Computed values

## intermetallic V2Pt3Zn in #123, under uniaxial strain of -1.5% in the [001] direction
SevenNet-l3i5 (machine-learned potential) results
V/N: 14.3 Å³ per atom

## Mg3HgO4 in P4/nmm
r2SCAN results
V/N: 11.1 Å³ per atom

## B4PAsSb2 in #160
r2SCAN results
V/N: 15.4 Å³ per atom

## CsAuAlF6 (cesium gold aluminum fluoride) in #5
r2SCAN results
V/N: 18.9 Å³ per atom

## intermetallic V2Au in #2
SevenNet-l3i5 (machine-learned potential) results
V/N: 14.9 Å³ per atom

## L12 Ni3Fe, under uniaxial strain of -1% in the [110] direction
LDA results
V/N: 10.2 Å³ per atom
expt.: unstrained Ni3Fe (Pm-3m): volume = 11.14 Å³/atom (diffraction)

## ordered CdTe0.5Se0.5 in #115
LDA results
V/N: 29.7 Å³ per atom

## intermetallic PdSn2 in #225
r2SCAN results
V/N: 22.7 Å³ per atom
expt.: PdSn2 (I41/acd): volume = 21.37 Å³/atom (diffraction)

## ordered Ta0.8Nb0.2 in #166
HSE06 results
V/N: 18.0 Å³ per atom

## intermetallic Nb2VMo in #225
r2SCAN results
V/N: 16.2 Å³ per atom

## ordered BeSiAs0.5P1.5 in #5
PBEsol results
V/N: 17.0 Å³ per atom

## ZrIn3 in I4/mmm, -1.2% biaxial strain in the (001) plane
MS-PBEl results
V/N: 21.9 Å³ per atom

## LaPdMnGe2 (lanthanum palladium manganese germanide) in #119, under 20 GPa pressure
HSE06 results
remark: doubtful
V/N: 17.0 Å³ per atom

## ordered Zn0.5Hg0.5Se in #8
PET-OMat-S+D3(BJ) (machine-learned potential) results
V/N: 25.9 Å³ per atom

## BaBi in C2/m
SG4 results
V/N: 40.3 Å³ per atom

## RhBiSe in P213
PET-MAD-S 1.6 (machine-learned potential) results
V/N: 21.2 Å³ per atom